Computed values

cubic Nb2WTa (F-43m, cubic) / PW91 / theoretical band gap 0.00 eV
tetragonal B3N2As (I-4m2, tetragonal) / GFN1-xTB (tight binding) / theoretical band gap 3.18 eV
tetragonal YC2 (I4/mmm), +2.25% shear strain between [001] and [100] / PBEsol (remark: without LO-TO splitting) / highest zone-center phonon 1645 cm-1
cubic aluminum arsenide, under 1 GPa / HSE06@PBE / theoretical smallest direct gap 2.891 eV [expt.: AlAs (zincblende, F-43m) at ambient pressure: smallest direct gap 2.95 eV (300 K)]
trigonal TiSiC2 (P3m1, trigonal) / PBEsol0 / theoretical band gap 2.28 eV
D022-Ga3Ti, lattice parameters set to TiAl3 values / PBEsol / theoretical band gap 0.00 eV [expt.: unstrained Ga3Ti (tetragonal, I4/mmm): band gap 0 eV (a metal, no gap)]
hexagonal MoTa2N3 (P-6m2, hexagonal) / PET-MAD-S 1.6 (machine-learned potential) / lowest optical phonon at the zone centre (negative if imaginary) 105.6 cm⁻¹
trigonal SnSi7 (P3m1, trigonal) / PBEsol (remark: without LO-TO splitting) / highest zone-center phonon 483 cm-1
cubic PtHfSi (F-43m, cubic), +1.2% biaxial strain parallel to (001) / PBEsol / volume 18.6 Å³/atom [expt.: unstrained PtHfSi (Pnma): volume 15.91 Å³/atom (diffraction)]
2H-NbLiS2, under 12 GPa / GW (G0W0 from PBE) / theoretical smallest direct gap 2.055 eV
theta-TaN (P-6m2), +1.5% uniaxial strain along [1-100] / PBEsol (remark: without LO-TO splitting) / highest zone-center phonon 548 cm-1
cubic WRb3 (Fm-3m, cubic) / PBE (remark: doubtful: the cell and its end members may not have kept one structure) / energy of mixing from Rb and W in the Im-3m structure 2030 meV/atom